YScSi2O4N2 [P-1] by DFT-r2SCAN → atomic volume 12.4 A^3/atom
Cu3In2GaO6 [C2/m, #12] by r2SCAN+U → atomic volume 12.7 A^3/atom
Nb5Ni2B5(0 4 1) [Cmcm, #63], spin polarization neglected by DFT-r2SCAN → γ_surf 3.38 J/m2
Ca3Ti2O7 [Pbcn, #60] by DD-r2SCANH → computed energy gap 4.84 eV; vs experiment: Ca3Ti2O7 (Cmc21): band gap = 3.94 eV (single crystal, 300 K, optical absorption)
Ag2Cr3Hf4Si3O24 [Pnc2] by DFT-r2SCAN → ε_inf 3.58, min. optical phonon freq. 27 cm-1, highest phonon frequency at Γ with the non-analytical term correction 1124 cm-1, maximum principal refractive index n_max 1.97, largest principal component of the Born dynamical charge on hafnium 6.76 e
As5Te4 [P-3m1, #164] by vdW-DF-cx → E_form 0.05 eV per atom
Nb7V2O10 [P4/mmm] by r2SCAN+U → elastic shear modulus 121 GPa, Young's modulus (Y) 310 GPa
Li2CaSn2Te4 [R-3m, #166] by r2SCAN+rVV10 → E_form -0.89 eV per atom
ZnCoS2 [R3m, #160] by r2SCAN+rVV10 → atomic volume 18.6 A^3/atom
copper titanate [Cc, #9] by derived from displacements and Berry phases for the dielectric response (r2SCAN+U) → frequency of the softest polar mode 147 cm-1
MgGaSiAs3 [Cc, #9] by r2SCAN+rVV10 → elastic shear modulus 35 GPa, Young's modulus (Y) 89 GPa
SrGaSn [P3m1, #156] by anisotropic Eliashberg theory in PBEsol → anisotropic Eliashberg Tc 4.2 K
alpha-MgH2 [P42/mnm], (110) surface by DFT-r2SCAN → ionisation energy 6.24 eV
BaSiC(0 0 1) [P2, #3] by DFT-r2SCAN → γ_surf 0.41 J/m2
Li2CuSb [F-43m, #216], temperature: 300 by Boltzmann equation in PET-MAD, on a structure that the potential relaxed and DFT didn't → average lattice thermal conductivity at 300 K from the Boltzmann transport equation with a machine-learned potential 4.41 W/m-K, largest principal value of the lattice thermal conductivity tensor at 300 K (machine learning interatomic potential, phonon BTE) 4.41 W/m-K, lowest directional lattice thermal conductivity at 300 K from the Boltzmann transport equation with a machine-learning interatomic potential 4.41 W/m-K, lattice thermal conductivity anisotropy ratio κ_max/κ_min at 300 K (BTE, machine-learned potential) 1.00, isotopically pure mean κL at 300 K (MLIP, BTE) 4.47 W/m-K, MLIP-BTE average phonon linewidth normalized by frequency at 300 K 3.07 %
TlBiO3 [R3c], temperature: 300 by DFT-r2SCAN → lattice thermal conductivity along the c axis at 300 K (BTE, r2SCAN) 2.68 W/m-K